Simulation summary

Within DFT (PBEsol), ZnIn3AsTe4 (space group P1) (P1 order with 39% unlike pairs) is found to have a volume per atom of 31.8 Å³ per atom.
SiS₂ (space group I4/mcm, tetragonal) was studied in r²SCAN+D3(BJ), where its volume per atom equals 26.0 Å³ per atom. Experiment gives SiS2 (I-42d) a volume of 21.34 Å³/atom (diffraction).
SrMgZnF6 (space group P312) was studied in hybrid DFT (HSE06), where its volume per atom equals 14.1 Å³ per atom.
Within PET-OMAD-S (machine-learned potential), Ti₄CN₃ (space group Cmmm, orthorhombic) (+0.8% uniaxial strain along [010]) is found to have a volume per atom of 9.5 Å³ per atom.
C₁₈H₈O₄ (space group P2₁/c, monoclinic) was studied in r²SCAN+D3(BJ), where its volume per atom equals 9.9 Å³ per atom.
Sc₃CoRh₂Pt₆ (space group C2/m, monoclinic) (-3.6% biaxial strain in the (001) plane) was studied in DFT (r2SCAN), where its volume per atom equals 14.6 Å³ per atom.
Within DFT (r2SCAN), Mn₂CoAl (space group F4̄3m, cubic) (+1.5% biaxial strain in the (110) plane) is found to have a volume per atom of 13.1 Å³ per atom.
Fr₄CaP₂ (space group R3̄m, rhombohedral) was studied in r²SCAN+SOC, where its volume per atom equals 53.1 Å³ per atom.
K₃AlF₆ (space group Fm3̄m, cubic) (started as Immm) was studied in hybrid DFT (HSE06), where its volume per atom equals 16.0 Å³ per atom.
Within DFT (r2SCAN), Ca₂TiSnPN₃ (space group Pm, monoclinic) (+1.2% biaxial strain in the (001) plane) is found to have a volume per atom of 15.2 Å³ per atom.
Within DFT (r2SCAN), La8P4Se2S (space group C2/m) (-1.6% uniaxial strain along [010]) is found to have a volume per atom of 28.9 Å³ per atom.
Within rigid-ion Morse (force field), Zn₂SiO₄-V (space group Imma, orthorhombic) (-1.2% biaxial strain in the (100) plane) is found to have a volume per atom of 9.4 Å³ per atom. Measurements on unstrained Zn2SiO4 (Imma) find a volume of 9.90 Å³/atom (diffraction).
Ti₂GaN (space group P6₃/mmc, hexagonal) (+2.25% uniaxial strain along [0001]) was studied in hybrid DFT (HSE06), where its volume per atom equals 12.9 Å³ per atom.
Ti₅CrMn₆ (space group Immm, orthorhombic) (-3% uniaxial strain along [010]) was studied in DFT (PBEsol), where its volume per atom equals 12.1 Å³ per atom.
Within hybrid DFT (HSE06), HfTi₂Pt₄Sb₄ (space group Aem2, orthorhombic) is found to have a volume per atom of 21.5 Å³ per atom.
In₄As₃Sb (space group R3m, rhombohedral) was studied in DFT (PBEsol), where its volume per atom equals 29.8 Å³ per atom.
MgSc₂O₄ (space group Cmce, orthorhombic) was studied in vdW-DF2, where its volume per atom equals 12.5 Å³ per atom.
TaNbCo₂Ag₄ (space group P4̄m2, tetragonal) was studied in OFR2, where its volume per atom equals 15.0 Å³ per atom.
AlB4P3As2 (space group R3m) was studied in SCAN+rVV10, where its volume per atom equals 14.0 Å³ per atom.
Within hybrid DFT (HSE06), Cs₂K₂CdAsP (space group R3̄m, rhombohedral) (R-3m order with 100% unlike pairs) is found to have a volume per atom of 42.8 Å³ per atom.
Within rVV10, Ta2RhTe6 (space group C2/m) is found to have a volume per atom of 27.7 Å³ per atom.
Ta₃ZnN (space group Cmcm, orthorhombic) (at 2 GPa) was studied in DFT (r2SCAN), where its volume per atom equals 14.0 Å³ per atom.
Within DFT (r2SCAN), ScLaSe₃ (space group P2₁/m, monoclinic) is found to have a volume per atom of 27.4 Å³ per atom.
CaY₂O₄ (space group Fd3̄m, cubic) was studied in DFT (PBEsol), where its volume per atom equals 15.5 Å³ per atom.